DFT (r2SCAN) run on GdNiAl2 (Cmcm), (130) face finished: workfunction = 3.68 eV
the Wannier-Mott model (on r²SCAN's masses and permittivity) run on Zn3Se2S (Cc) (remark: by the Wannier-Mott model) finished: theoretical E_b of the optical-gap exciton = 0.04 eV
hybrid DFT (HSE06) run on B3 beryllium telluride finished: HSE06 hole complexity factor = 2.2, HSE06 hole effective mass along the lightest direction = 0.37 m_0, m_h* in the heaviest direction (HSE06) = 0.37 m_0, minimum vertical separation between the two highest valence bands near the VBM (HSE06) = 0.00 eV, assured HSE06 complexity factor for holes = 2.2, assured DOS mass m_d* for holes from HSE06 = 0.63 m_0
r²SCAN+rVV10 run on Ag2CdSnSe3S (Pc) finished: net magnetization = 0.00 μB per atom
DFT (r2SCAN) run on Na15Sn4 (I-43d) finished: V/N = 29.4 Å³ per atom; vs experiment: volume = 29.85 Å³/atom (diffraction)
DFT (r2SCAN) run on SbO(PO4) (C2/c), (110) surface finished: E_vac − E_VBM = 9.34 eV
DFT (r2SCAN) run on Hf3Zr2Ge3 (Cmcm) finished: net magnetization = 0.00 μB per atom
DFT (r2SCAN) run on Y2GaGe2 (Immm) finished: V/N = 21.5 Å³ per atom
DD-RSH-CAM run on orthorhombic beryllium silicon nitride (Pna21) finished: theoretical energy gap = 7.51 eV
DFT (r2SCAN) run on CsPdTe (C2/m) finished: elastic shear modulus = 8 GPa, elastic modulus = 21 GPa
DFT (r2SCAN) run on BiInSe3 (R3m) finished: bulk modulus B = 23 GPa
DFT (r2SCAN) run on FeB-type manganese monoboride, (210) face finished: hydrogen adsorption energy calculated with the r²SCAN functional = -0.55 eV, sulfur adsorption energy calculated with the r²SCAN functional = -1.88 eV, E_ads(H) − E_ads(S) (r2SCAN) = 1.33 eV